Calculated properties

| crystal | symmetry | case | theory | remark | result | lab value |
|---|---|---|---|---|---|---|
| Cs3NbO8 | I-42m, #121 | - | PBE | - | formation energy per atom -1.44 eV per atom | - |
| LaPd | Cmcm, #63 | using the LaAu cell parameters | r2SCAN | - | density of states within about 0.2 eV of the Fermi energy 0.793 states/eV per atom; average electron speed at the Fermi level 4.821 10⁵ m/s | - |
| B2 CoFe | Pm-3m | - | PBE+rVV10L | - | density of states within about 0.2 eV of the Fermi energy 0.710 states/eV per atom; average electron speed at the Fermi level 3.886 10⁵ m/s; spin polarization ratio near the Fermi energy -56.64 %; largest on-site spin moment 2.789 μ_B | ordered moment 2.9 μB (for Fe, ordered alloy, neutron diffraction and magnetometer) |
| HgCoAlO4 | Imma, #74 | - | PBE+U | - | net magnetization 0.00 Bohr magnetons per atom | - |
| ScCdInC2 | P-4m2, #115 | - | PET-OMAD-S (machine-learned potential) | - | formation energy per atom 0.78 eV per atom | - |
| Si5C3 | Pm | +2% uniaxial strain along [100] | GFN1-xTB (tight binding) | - | volume 13.9 Å3/atom | - |
| ε-iron monosilicide | P213, #198 | (001) plane strained biaxially by +0.8% | PBEsol | without LO-TO splitting | highest optical phonon frequency at Γ 476 cm⁻¹ | unstrained FeSi (cubic B20, P213): highest zone-centre phonon 436 cm⁻¹ (Raman scattering) |
| LaRu3Si2 | P6/mmm | - | PBE | - | density of states within about 0.2 eV of the Fermi energy 0.902 states/eV per atom | - |
| Cr3Si-type Nb3Pt | - | (001) plane strained biaxially by +2% | optB88-vdW | - | density of states within about 0.2 eV of the Fermi energy 1.278 states/eV per atom | - |
| Au4InBi | R3, #146 | - | PBEsol | - | theoretical density 15.27 g/cm3; mean nearest-neighbour distance 2.859 Å; unit-cell parameter a 5.550 Å; lattice parameter c 13.60 Å; mean Bi-site bond distance (CN = 16) 3.296 Å | - |
| TaRuNi2 | P4/mmm, #123 | - | PBE | - | volume 13.2 Å3/atom | - |
| ordered W0.75Mo0.25Ge0.25Si1.75 | Imm2, #44 | +2.4% (001) biaxial strain, out-of-plane dimension fixed | PET-OMat-S (machine-learned potential) | - | elastic strain energy 22.61 meV atom⁻¹; mean in-plane stress (negative in compression) 10.38 GPa | - |
| hexagonal diamond (carbon) | - | 6 GPa | LDA | - | me* 0.37 m0 | C (diamond, Fd-3m) at ambient pressure: electron mass 0.386 m_e (single crystal, conductivity, time-resolved cyclotron resonance) |
| FeCoNi2 | Pmmm, #47 | - | revPBE | - | calculated band gap 0.00 eV | - |
| Ru2CoNiSi8 | Cm | - | PET-OMat-S (machine-learned potential) | - | minimum optical phonon frequency ω_min at the Γ point (imaginary modes negative) 101.3 cm⁻¹ | - |
| ZrNb3C4 | R-3m | - | PBE+rVV10L | - | density of states within about 0.2 eV of the Fermi energy 0.325 states/eV per atom | - |
| TaMoS4 | P-6m2, #187 | +2% (0001) biaxial strain, out-of-plane dimension fixed | LDA | - | density of states within about 0.2 eV of the Fermi energy 0.406 states/eV per atom | - |
| ordered Ga0.8Al0.2As0.6Sb0.4 | Cm, #8 | (001) plane strained biaxially by -0.8% | SevenNet-l3i5 (machine-learned potential) | - | elastic strain energy 0.898 meV atom⁻¹; mean in-plane stress (negative in compression) -0.699 GPa | - |
| ordered Sn0.375Si0.625 | R3m, #160 | - | PBEsol | - | volume 25.1 Å3/atom | - |
| La-4310 (La4Ni3O10) | I4/mmm, #139 | - | PBEsol | - | formation energy per atom -2.49 eV per atom | - |
| CaV4O7 | C2/c | - | r2SCAN | - | largest on-site spin moment 1.920 μ_B | - |
| WTi | P21/m, #11 | - | MACE-MPA-0 (machine-learned potential) | - | volume 16.2 Å3/atom | - |
| Ru5Ir3Ag2 | Cmmm, #65 | - | PBE | - | formation energy per atom 0.40 eV per atom | - |
| Al4Cr3C6 | R-3m, #166 | - | PET-OMat-S (machine-learned potential) | - | formation energy per atom 0.14 eV per atom | - |